Computed values

GeSi3 (P3m1), +1.6% uniaxial strain along [0001]
functional: DFT (PBE)
remark: without LO-TO splitting
maximum zone-center phonon frequency (no LO-TO splitting): 477 cm⁻¹
measured: Si0.75Ge0.25 (diamond-type random alloy, Fd-3m): highest zone-centre phonon = 502 cm⁻¹ (film, 300 K, Raman scattering)

rhombohedral ordered InP0.125As0.875 (No. 146)
functional: PET-OMat-S+D3(BJ) (machine-learned potential)
remark: without LO-TO splitting
maximum zone-center phonon frequency (no LO-TO splitting): 300 cm⁻¹

Co6FeNi7 (P4/mmm)
functional: PET-OMat-S (machine-learned potential)
remark: without LO-TO splitting
maximum zone-center phonon frequency (no LO-TO splitting): 242 cm⁻¹

monoclinic SiCO4 (No. 3), +4.5% biaxial strain in the (001) plane, other dimensions held
functional: SevenNet-0 (machine-learned potential)
remark: without LO-TO splitting
maximum zone-center phonon frequency (no LO-TO splitting): 1187 cm⁻¹

orthorhombic GaB3N2P2 (No. 25)
functional: MACE-MPA-0+D3(BJ) (machine-learned potential)
remark: without LO-TO splitting
maximum zone-center phonon frequency (no LO-TO splitting): 1255 cm⁻¹

KNbO3 (Pm-3m), +1.2% uniaxial strain along [111]
functional: PET-MAD-S 1.6 (machine-learned potential)
remark: without LO-TO splitting
maximum zone-center phonon frequency (no LO-TO splitting): 451 cm⁻¹
measured: unstrained KNbO3 (cubic, Pm-3m): highest zone-centre phonon = 826 cm⁻¹ (710 K, LO3 mode, IR reflectance)

TaSbO5 (Pm)
functional: DFT (PBE)
remark: without LO-TO splitting
maximum zone-center phonon frequency (no LO-TO splitting): 859 cm⁻¹

OsAl2 (I4/mmm), +0.8% biaxial strain in the (001) plane
functional: PET-OMAD-S (machine-learned potential)
remark: without LO-TO splitting
maximum zone-center phonon frequency (no LO-TO splitting): 447 cm⁻¹

carbon, freestanding sheet, +2% uniaxial strain in its plane, at right angles to a shortest lattice vector
functional: AIREBO (force field)
remark: without LO-TO splitting
maximum zone-center phonon frequency (no LO-TO splitting): 1796 cm⁻¹

orthorhombic CsNS (No. 38)
functional: DFT (PBEsol)
remark: without LO-TO splitting
maximum zone-center phonon frequency (no LO-TO splitting): 1056 cm⁻¹

CdHgTe2 (P-4m2), +2% uniaxial strain along [100], other dimensions held
functional: PET-MAD-S 1.6 (machine-learned potential)
remark: without LO-TO splitting
maximum zone-center phonon frequency (no LO-TO splitting): 137 cm⁻¹

cubic yttrium orthoferrite (No. 221)
functional: PET-OMat-S (machine-learned potential)
remark: without LO-TO splitting
maximum zone-center phonon frequency (no LO-TO splitting): 693 cm⁻¹

Pb2CaMoO6 (Fm-3m), on the lattice of Ba2CaMoO6
functional: DFT (PBEsol)
remark: without LO-TO splitting
maximum zone-center phonon frequency (no LO-TO splitting): 804 cm⁻¹

rhombohedral AlInO3 (No. 161), -4.5% uniaxial strain along [11-20]
functional: DFT (LDA)
remark: without LO-TO splitting
maximum zone-center phonon frequency (no LO-TO splitting): 724 cm⁻¹

monoclinic GaAl3Sb2As2 (No. 6), +1% uniaxial strain along [010]
functional: DFT (r2SCAN)
remark: without LO-TO splitting
maximum zone-center phonon frequency (no LO-TO splitting): 353 cm⁻¹

indium nitride, +0.75% biaxial strain in the (0001) plane
functional: PET-OMAD-S (machine-learned potential)
remark: without LO-TO splitting
maximum zone-center phonon frequency (no LO-TO splitting): 546 cm⁻¹
measured: InN (F-43m): highest zone-centre phonon = 457 cm⁻¹ (film, Raman scattering)

rhombohedral BST50 (No. 160), +2% biaxial strain in the (0001) plane
functional: r2SCAN+D3(BJ)-ATM
remark: without LO-TO splitting
maximum zone-center phonon frequency (no LO-TO splitting): 787 cm⁻¹

rhombohedral PbBi2SnO6 (No. 146)
functional: MACE-MPA-0+D3(BJ) (machine-learned potential)
remark: without LO-TO splitting
maximum zone-center phonon frequency (no LO-TO splitting): 519 cm⁻¹

cubic AuAgCd2 (No. 225)
functional: MACE-MPA-0 (machine-learned potential)
remark: without LO-TO splitting
maximum zone-center phonon frequency (no LO-TO splitting): 117 cm⁻¹

B2 CoFe (Pm-3m), -1.2% biaxial strain in the (001) plane
functional: MEAM (force field)
remark: without LO-TO splitting
maximum zone-center phonon frequency (no LO-TO splitting): 292 cm⁻¹

VZn3 (Pm-3m), -4.5% biaxial strain in the (001) plane
functional: DFT (r2SCAN)
remark: without LO-TO splitting
maximum zone-center phonon frequency (no LO-TO splitting): 313 cm⁻¹

cubic HfRh3 (No. 221), at 10 GPa
functional: DFT (PBEsol)
remark: without LO-TO splitting
maximum zone-center phonon frequency (no LO-TO splitting): 233 cm⁻¹

hexagonal titanium (No. 191), +2% biaxial strain in the (10-10) plane
functional: GFN1-xTB (tight binding)
remark: without LO-TO splitting
maximum zone-center phonon frequency (no LO-TO splitting): 280 cm⁻¹

monoclinic ordered NiGe0.25Si0.75 (No. 4)
functional: SevenNet-l3i5 (machine-learned potential)
remark: without LO-TO splitting
maximum zone-center phonon frequency (no LO-TO splitting): 373 cm⁻¹